First-principles data

[AM05] As4BaCo2Rh2Sr in C222, No. 21: calculated band gap = 0.0 eV
[SevenNet-0 (machine-learned potential)] CGeV2 in R-3m, No. 166 (remark: doubtful: the cell is unstable against strain in DFT): compression modulus = 176 GPa; vs measured: CGeV2 (MAX phase, P63/mmc): bulk modulus = 165 GPa
[rev-vdW-DF2] fluorite-type platinum dialuminide, under uniaxial strain of -2.4% in the [111] direction (remark: without LO-TO splitting): highest Γ-point phonon frequency = 296 cm-1
[PET-OMat-S (machine-learned potential)] Al2Co3Ge2 in Immm, No. 71: mean atomic volume = 13 Å³/atom
[HSE03] Ta2NbAu6Ga3 in Cmmm: mean atomic volume = 17 Å³/atom
[GGA-PBEsol] HgZn4S4Te in R3m (remark: without LO-TO splitting): highest Γ-point phonon frequency = 332 cm-1
[HSE12s] AlNi5 in Cmmm, No. 65 (remark: doubtful: the cell isn't fully relaxed): magnetic moment = 0.7 μB/atom
[OFR2] Zr4Fe4AlGa in C2/m: formation energy = -0.3 eV/atom
[HSE03] Ge2HfMo in Imm2, No. 44: calculated band gap = 0.0 eV
[GGA-PBEsol] Cd2MnO3 in P63mc (remark: not the ground state): mean atomic volume = 15 Å³/atom
[DD-RSH-CAM] O2S3Sb2Sr2 in C2/m, No. 12: calculated band gap = 1.7 eV; vs measured: O2S3Sb2Sr2 (P21/c): band gap = 2.44 eV (powder, diffuse reflectance)
[HSEsol] Pt2Ru in C2/m, No. 12: calculated band gap = 0.0 eV